Computed values

crystal, space group, case, experiment, functional, remark, theoretical VBM–CBM gap [eV]
Zn3SSeTe, No. 156, -, -, r2SCAN, -, 0.81
In, No. 221, -, "In (I4/mmm): band gap = 0 eV (a metal, no gap)", LDA (VWN), -, 0.00
Nb5HfN6, No. 12, uniaxially strained by -3.6% along [100], -, r2SCAN, -, 0.00
TiSiC2, No. 156, using the ZrSiC2 cell parameters, -, PBEsol+SOC, -, 0.85
CrPCl, -, two-dimensional (2D) nanosheet, -, HSEsol, -, 1.67
InLiTl2Cl6, No. 164, under 2 GPa, -, PBE0, -, 5.28
gahnite (Al2ZnO4), -, -, -, PBEsol, -, 3.75
Sc2S2Se, No. 119, under 6 GPa, -, WC, -, 0.20
GeSn3O4, No. 8, under 2 GPa, -, HSE06@PBE, -, 1.95
Y5Si3Ge, No. 193, -, -, revPBE, -, 0.00
ZrO2, No. 29, under biaxial strain of -1% in the (001) plane, ZrO2 (phase not stated): band gap = 5.8 eV (gate oxide), WC, -, 3.84
Y4P2O3, No. 187, -, -, rSCAN, -, 0.00
WO3, No. 221, uniaxially strained by -0.8% along [001], "unstrained WO3 (γ, monoclinic I): band gap = 2.6 eV (298 K)", PBE0@PBE, -, 2.81
epsilon-Lu2S3, -, uniaxially strained by -2% along [11-20], "unstrained Lu2S3 (R-3c): band gap = 3.44 eV (295 K, optical absorption edge)", PBEsol, -, 2.21
SiGe, No. 166, under biaxial strain of -1% in the (0001) plane, "Si0.5Ge0.5 (alloy, amorphous): optical gap = 1.45 eV (film, hydrogenated a-Si,Ge:H, about 50 at.% Ge, glow discharge, Tauc plot)", GFN1-xTB (tight binding), doubtful: the gap is so narrow that the bands may be crossed or inverted, 0.13
Zn2AsI, R3m, -, -, WC, -, 0.28
W2CSi, No. 166, using the Ta2CSi cell parameters, -, PBEsol, -, 0.00
51R-SiC, -, uniaxially strained by +0.75% along [0001], "unstrained SiC (4H polytype, P63mc): band gap = 3.26 eV", r2SCANh, -, 2.92
Pb2TiSnO6, P4/mmm, -, -, r2SCAN+rVV10, -, 2.18
Cs2Pb2Br3Cl3, R-3m, +2% biaxial strain in the (0001) plane, "unstrained CsPbBr1.5Cl1.5 (alloy, Pnma): band gap = 2.6 eV (diffuse reflectance)", PBEsol, -, 1.49
CaLa2S4, I-42d, -2% biaxial strain in the (001) plane, "unstrained CaLa2S4 (Th3P4 type, I-43d): band gap = 2.7 eV (powder)", HSE06@PBE, -, 2.96
ZrHf2SSe5, No. 156, under biaxial strain of -0.8% in the (0001) plane, -, HSE06, -, 0.79
PbSb2O6-type CaSb2O6, -, +2.25% axial strain along [1-100] at fixed cross-section, "unstrained CaSb2O6 (layered structure, P-31m): band gap = 3.6 eV", HSE06@PBE, -, 4.38
V2SiN2S2, No. 187, under biaxial strain of -1.6% in the (0001) plane, -, r2SCAN+rVV10, -, 0.00
BiLiTeO6, No. 74, -, -, PBEsol, -, 0.32
GaSbP2, P-4m2, on the lattice of GaAlP2, -, optB88-vdW, -, 0.00
NiFeMnO4, No. 74, uniaxially strained by +1.6% along [100], -, vdW-DF2, -, 0.00
TaKO3, No. 221, -, "band gap = 3.5 eV (perovskite, approximate)", GLLB-SC, -, 4.33
AlB3P4, No. 215, uniaxially strained by +1% along [111], -, PBEsol, -, 0.77
AlScO3, No. 140, -, -, PBE, -, 2.76
NiCoSi4, No. 166, uniaxially strained by -0.5% along [1-100], -, optB88-vdW, -, 0.00
GeSiC2, P3m1, P3m1 order with 12% unlike pairs, -, GFN1-xTB (tight binding), -, 2.70